First-principles data

compound, space group, system, theory, remark, result, lab value
zincblende BeTe, -, -, r²SCAN, -, one-third of the trace of the high-frequency dielectric tensor 6.881; polarization-averaged long-wavelength refractive index 2.623; optical birefringence (extraordinary minus ordinary) 0.000, "electronic permittivity = 7 (zinc blende, 298 K, infrared reflection), refractive index = 2.65 (at 589 nm)"
PbMg₄Te₃Se₂, "C2/m, #12", -, r²SCAN, -, mean atomic volume 25.7 Å³ per atom, -
AuCuCoSn, "P3m1, #156", at 5 GPa, vdW-DF3-opt1, -, DOS within ~0.2 eV of EF 0.609 states/eV per atom; average Fermi velocity 3.649 10⁵ m/s, -
ε-InSe, P-6m2, +1% uniaxial strain along [11-20], LDA, -, "elastic strain energy 0.481 meV atom⁻¹; uniaxial stress (+ tensile, − compressive) 0.564 GPa", -
LaAuS2, P21/m, +1.2% uniaxial strain along [100], PBEsol, -, one-third of the trace of the high-frequency dielectric tensor 6.346; polarization-averaged long-wavelength refractive index 2.519, -
Cd6S5Se, P31m, -, PBEsol, -, formation enthalpy -0.63 eV per atom, -
MgSc₂Ti, "Cmmm, #65", -, r²SCAN, -, theoretical energy gap 0.00 eV, -
CaZr₂Co₂, "I4/mmm, #139", -, r2SCAN+rVV10, -, DOS within ~0.2 eV of EF 0.786 states/eV per atom, -
KAg₄NBr₂, "R3̄m, #166", -, PBEsol, -, theoretical energy gap 0.00 eV, -
BNbO₄, "F4̄3m, #216", +1% biaxial strain in the (001) plane, SevenNet-0 (machine-learned potential), -, elastic strain energy 1.190 meV atom⁻¹; ⟨σ∥⟩ (tension positive) 1.023 GPa, -
Mg₂PtPd, "P4/mmm, #123", -, HSE06, -, mean atomic volume 15.6 Å³ per atom, -
MgZnSeTe, "R3m, #160", +0.8% biaxial strain in the (0001) plane, HSE06, -, theoretical min. direct gap 2.482 eV, -
cooperite (PtS), -, +2% uniaxial strain along [100], GW (G0W0 from r2SCAN), -, theoretical min. direct gap 1.459 eV, "unstrained PtS (P42/mmc): band gap = 1.4 eV (powder, diffuse reflectance)"
BiIn₃Se₆, "Pm, #6", -, rVV10, -, theoretical energy gap 0.33 eV, -
Gd3As2Bi, P-3m1, -, PBEsol, without LO-TO splitting, top zone-centre optical mode 180 cm^-1, -
Ba₂GaNbO₆, "Fm3̄m, #225", +1.5% biaxial strain in the (111) plane, r2SCAN+D3(BJ)-ATM, -, lowest zone-centre optic mode frequency (negative when imaginary) 123.7 cm^-1; one-third of the trace of the high-frequency dielectric tensor 4.725; polarization-averaged long-wavelength refractive index 2.174; optical birefringence (extraordinary minus ordinary) -0.012, -
CsIrS₂, "R3̄m, #166", -, mBJ, -, theoretical energy gap 1.82 eV, -
ZnGeN₂, "R3̄m, #166", "+2% biaxial strain in the (10-10) plane, other dimensions held", HSE06, -, theoretical min. direct gap 2.109 eV, unstrained ZnGeN2 (Pna21): band gap = 3.2 eV
Al₆SbAs₅, "Cm, #8", -, PET-MAD-S 1.6 (machine-learned potential), -, lowest zone-centre optic mode frequency (negative when imaginary) 50.32 cm^-1, -
SrMgO₂, "P3₁21, #152", -, rigid-ion Morse (force field), without LO-TO splitting, top zone-centre optical mode 665 cm^-1, -
SnGeO4, I41md, -, PBEsol, doubtful, ε(0) 16.7, -
alpha-Li₃Sb, -, -, PET-OMat-S (machine-learned potential), -, mean atomic volume 19.8 Å³ per atom, volume = 19.88 Å³/atom (diffraction)
Li₂Ga₂Se₃Te, "C2, #5", +2% biaxial strain in the (010) plane, r²SCAN, -, ε(0) 8.6, -
Zr₃HfZn₄, "P4/mmm, #123", -, MACE-MPA-0 (machine-learned potential), -, G_VRH 48.27 GPa; isotropic Young's modulus in the Voigt–Reuss–Hill (VRH) scheme 125.7 GPa; elastic stiffness constant C11 135.2 GPa; elastic stiffness constant C12 91.24 GPa; elastic stiffness constant C13 90.62 GPa; elastic stiffness constant C33 135.6 GPa, -